Simulation summary

## KLaO2 in R-3m, +3.6% biaxial strain in the (10-10) plane
DFT-LDA results
mean atomic volume: 18.5 Å³ per atom
lab value: unstrained KLaO2 (R-3m): volume = 18.49 Å³/atom (diffraction)

## M-YNbO4, at 5 GPa
PET-OMAD-S (machine-learned potential) results
mean atomic volume: 11.7 Å³ per atom
lab value: YNbO4 (C2/c) at ambient pressure: volume = 12.22 Å³/atom (diffraction)

## Co2Pt2PdNi in C2/m, No. 12, +0.5% biaxial strain in the (001) plane
DFT (PBE) results
mean atomic volume: 13.4 Å³ per atom

## ordered HgSe0.5Te0.5 in R-3m, No. 166
DFT (PBEsol) results
mean atomic volume: 25.0 Å³ per atom